Simulation summary

LiBaP (lithium barium phosphide) (space group #194) / SOGGA11-X / computed electronic band gap: 3.23 eV
orthorhombic GeSe, -1% uniaxial strain along [010] / HSE / computed electronic band gap: 1.37 eV [experimental value: unstrained GeSe (Pnma): band gap 1.0 eV (single crystal, optical absorption)]
Heusler Co2MnGa (space group Fm-3m), +1.6% uniaxial strain along [110] / LDA / computed electronic band gap: 0.00 eV [experimental value: unstrained Co2MnGa (L2_1 full Heusler, Fm-3m): band gap 0 eV (metallic, no gap)]
VPd2 (space group Immm), -1.6% uniaxial strain along [001] / HSE12s / computed electronic band gap: 0.00 eV
As2CuO4 (space group P4/ncc) / HSE (remark: not the ground state) / computed electronic band gap: 2.18 eV
Ag₂SSe₃SiSr (space group #1) / r²SCAN / computed electronic band gap: 0.72 eV
Ca₂MnO₃ (calcium manganese oxide) (space group #71) / PBEsol+SOC / computed electronic band gap: 1.61 eV
CoTiNi₂N (cobalt titanium nickel nitride) (space group #123), on the lattice of CoPtNi2N / GGA-PBEsol (remark: doubtful) / computed electronic band gap: 0.00 eV
Fr₂PtH₂ (francium platinum hydride) (space group #139) / MS2 / computed electronic band gap: 1.38 eV
WV₃C₄ (tungsten vanadium carbide) (space group #25) / HISS / computed electronic band gap: 0.00 eV
Br₃Cl₄I (space group #6) / HSE06+D3(BJ) / computed electronic band gap: 3.18 eV
B₂Nb₄SnTe (space group #187), -2.4% uniaxial strain along [11-20] / r²SCAN / computed electronic band gap: 0.00 eV
CaO3 (space group Aea2) / HSE / computed electronic band gap: 4.77 eV
Cr-Ni compound CrNi (space group #123) / HISS / computed electronic band gap: 0.00 eV
V₂MoTe₆ (vanadium molybdenum telluride) (space group #12), -2.25% uniaxial strain along [010], other dimensions held / HISS / computed electronic band gap: 0.00 eV
Cs2AgRhCl6 (space group P-3m1), +2% biaxial strain in the (10-10) plane / HSE / computed electronic band gap: 2.62 eV
C₃Si₂Ti (space group #156), at 10 GPa / TM / computed electronic band gap: 1.20 eV
C₃Ge (space group #44) / LDA / computed electronic band gap: 0.33 eV
MgGeP2 (space group I-42d) / HISS / computed electronic band gap: 2.38 eV [experimental value: MgGeP2 (sphalerite, F-43m): band gap 2.0 eV]
Gd3ScO (space group Pm-3m), +1.2% biaxial strain in the (001) plane / GGA-PBEsol (remark: not the ground state) / computed electronic band gap: 0.00 eV
SnZrI6 (space group R-3) / HSE12s / computed electronic band gap: 1.68 eV
CaLa2SnC (space group P4/mmm) / GGA-PBEsol / computed electronic band gap: 0.00 eV
In3AlP3As (space group Amm2) / r²SCAN / computed electronic band gap: 1.36 eV
NbP₂ (niobium phosphide) (space group #12), +2.4% uniaxial strain along [010] / MS0 / computed electronic band gap: 0.00 eV